r²SCAN gives Fr2Na3Cl5 in C2/m a calculated bandgap energy of 5.03 eV.
MS2 predicts that AlBNAs in #160 has a mh* (harmonic average over directions) of 0.330 m₀.
GGA-PBEsol gives InPO4 in I41/amd a mh* (harmonic average over directions) of 3.809 m₀, a shear modulus (VRH average) of 62.06 GPa, a Young's modulus (Voigt–Reuss–Hill average) of 163.6 GPa, a stiffness matrix element C11 of 237.6 GPa, a stiffness matrix element C12 of 39.77 GPa and a stiffness matrix element C13 of 126.5 GPa.
HSE06 gives YNi2Si2 in I4/mmm (-1% biaxial strain in the (110) plane) a mean density of states in a window of roughly ±0.2 eV centred on EF of 0.400 states/eV per atom, an E_strain of 2.321 meV atom⁻¹ and an average in-plane stress (tensile positive) of -2.527 GPa.
r²SCAN gives TiSi2C3 in #156 (remark: without LO-TO splitting) a highest-frequency Γ mode without LO–TO splitting of 834 1/cm.
PET-OMat-S+D3(BJ) (machine-learned potential) predicts that Be2HgZnSe4 in #156 has a cell volume per atom of 21.0 Å³ per atom.
GGA-PBEsol gives AgAl7 in #2 a mean density of states in a window of roughly ±0.2 eV centred on EF of 0.348 states/eV per atom.
PET-OMat-S (machine-learned potential) gives W2InSi3 in #99 a stiffness matrix element C44 of 121.8 GPa, an isotropic Poisson ratio (VRH) of 0.217, a polycrystalline longitudinal sound velocity of 5.444 km/s, a transverse sound velocity vt of the polycrystalline aggregate of 3.273 km/s and a Debye temperature ΘD from the average sound velocity of 433.0 K.
HSE06 predicts that La2AuO2 in I4/mmm has a mean density of states in a window of roughly ±0.2 eV centred on EF of 0.239 states/eV per atom.
When GaPO4 (C2221) is measured, the density is 3.26 g/cm³ (orthorhombic (pseudotetragonal), metastable modification, X-ray density) and a = 6.967, b = 6.967, c = 6.866 Å (diffraction, on the paper's own axes). r²SCAN predicts that α-cristobalite gallium phosphate has a mass density of 3.262 g cm⁻³, an average nearest-neighbor distance of 1.580 Å, a lattice parameter a of 6.964 Å, a b-axis length of 6.988 Å, a c of 6.891 Å and a mean bond length between the P site and its 4 nearest neighbours of 1.531 Å.
HSE06 predicts that Hf6Nb2VIn3 in #65 has a calculated bandgap energy of 0.00 eV.
HSE06 predicts that Ti4NbCu3 in #123 (remark: doubtful) has a cell volume per atom of 15.4 Å³ per atom.